First-principles data

crystal	symmetry	case	theory	remark	result	measured
KMgNaTe2	I-4m2, No. 119	-	PET-OMat-S (machine-learned potential)	-	c11 37.22 GPa; c12 8.09 GPa; c13 6.07 GPa; c33 30.04 GPa; c44 -1.35 GPa	-
Na2HfBr2I4	C2/m	-	LAK	-	computed minimum direct band gap 2.770 eV	-
CrGa2Te4	P-3m1, No. 164	-	r²SCAN+rVV10+SOC	-	magnetic moment per atom 0.5 Bohr magnetons per atom	-
Cu2Ni2Sn	I4mm, No. 107	-	MACE-MPA-0 (machine-learned potential)	-	min. optical phonon freq. at Γ (imag. as negative) 107.0 1/cm	-
CdHgS2	R3m	at 1.5 GPa	HSE06	-	computed minimum direct band gap 1.055 eV	-
Sr2HfO4	Pbam	-1.5% biaxial strain in the (001) plane	vdW-DF3-opt1	-	atomic volume 14 Å3/atom	-
La6As2SbBi3	C2/m	-	r2SCAN	without LO-TO splitting	highest Γ-point phonon frequency 149 1/cm	-
Cu2ZnGeSe2STe	P1	-	PET-MAD-S 1.6 (machine-learned potential)	-	polycrystalline transverse sound velocity 2.269 km/s; elastic Debye temperature θD 268.6 K	-
ordered Mg0.25Cd0.25Zn0.5Te	I-42m, No. 121	-	r2SCAN	-	crystal density 5.134 g cm⁻³; average nearest-neighbor distance 2.702 Å; a-axis length 6.281 Å; lattice parameter c 12.75 Å; average distance from the Te site to its 4 nearest neighbors 2.735 Å	-
GaNiPtSc	P-6m2, No. 187	-	TM	-	atomic volume 16 Å3/atom	-
Al2Cd2Se5	P-3m1, No. 164	in the Mg2Al2Se5 lattice	HSE12s	-	computed minimum direct band gap 1.624 eV	-
Nb3Rh	Pm-3n, No. 223	+2% biaxial strain parallel to (111)	PBEsol	-	computed VBM–CBM gap 0.0 eV	unstrained Nb3Rh (Pm-3n): band gap 0 eV (a metal, no gap)
Cu3Hg2In3Te8	P-4	-	HSE06	-	atomic volume 32 Å3/atom	-
L21 Cu2InZr	-	-	TPSS	-	atomic volume 16 Å3/atom	volume 16.15 Å³/atom (diffraction)
In4AlSb3P2	Cm	+0.5% biaxial strain in the (001) plane	PBEsol	-	total energy per atom referenced to zero strain 0.359 meV atom⁻¹; mean in-plane stress (negative in compression) 0.386 GPa	-
ordered HgS0.25Se0.75	R-3m, No. 166	-	mTASK	doubtful	N(E) within ~0.2 eV of EF 0.423 states/eV per atom	-
BIn2P3	I-4m2, No. 119	-2.4% biaxial strain parallel to (001)	PET-OMAD-S (machine-learned potential)	-	atomic volume 19 Å3/atom	-
cotunnite hafnium oxide	Pnma, No. 62	-	evGW0@r²SCAN	-	computed VBM–CBM gap 5.0 eV	HfO2 (phase not stated): band gap 5.68 eV
C6CrSi4Ti	Pmm2, No. 25	-	MACE-MPA-0 (machine-learned potential)	without LO-TO splitting	highest Γ-point phonon frequency 798 1/cm	-
IrPd7	Fm-3m, No. 225	-	HISS	-	min. optical phonon freq. at Γ (imag. as negative) 94.26 1/cm	-
CFN2Y	Cmcm, No. 63	-	LDA	without LO-TO splitting	highest Γ-point phonon frequency 2132 1/cm	-
Au2Hf	I4/mmm, No. 139	-	r2SCAN	-	crystal density 17.27 g cm⁻³; average nearest-neighbor distance 2.897 Å; a-axis length 3.554 Å; lattice parameter c 8.714 Å; average distance from the Hf site to its 12 nearest neighbors 3.013 Å	a = 3.52 Å (MoSi2 type)
Ba2H6Mg	Fm-3m, No. 225	-	HSE06	-	atomic volume 15 Å3/atom	-
PtAuAl4	P4/mmm	-	LAK	doubtful	N(E) within ~0.4 eV of EF 0.366 states/eV per atom	-
cobalt monoboride	Cmcm, No. 63	-	PBEsol	without LO-TO splitting	highest Γ-point phonon frequency 702 1/cm	-
ordered ZnS0.4Se0.4Te0.2	R3m, No. 160	-	AM05	doubtful: it includes the strain energy of another functional's geometry	enthalpy of formation -0.6 eV per atom	-
A15 Cr3Ir	-	-	HSE06	-	min. optical phonon freq. at Γ (imag. as negative) -45.09 1/cm	-
Ag2AlSc3	P-3m1, No. 164	-	PBEsol	-	N(E) within ~0.2 eV of EF 0.806 states/eV per atom; isotropic shear modulus μ (Hill approximation) 33.87 GPa; Young's modulus (Voigt–Reuss–Hill average) 90.13 GPa; c11 142.2 GPa; c12 74.14 GPa; c13 50.71 GPa	-
Mo3SSe3Te2	Cm, No. 8	-	r²SCAN+SOC	doubtful: it includes the strain energy of another functional's geometry	enthalpy of formation -0.6 eV per atom	-
CrB-type tantalum monoboride	-	-	TM	-	atomic volume 11 Å3/atom	volume 11.21 Å³/atom (diffraction)
AsGaNi5	P4/mmm, No. 123	-	r2SCAN	-	enthalpy of formation -0.3 eV per atom	-
Hf2NZn	R-3m, No. 166	+1.2% biaxial strain parallel to (0001)	MS-B86bl	doubtful	Fermi velocity averaged over the Fermi surface 4.620 10⁵ m/s	-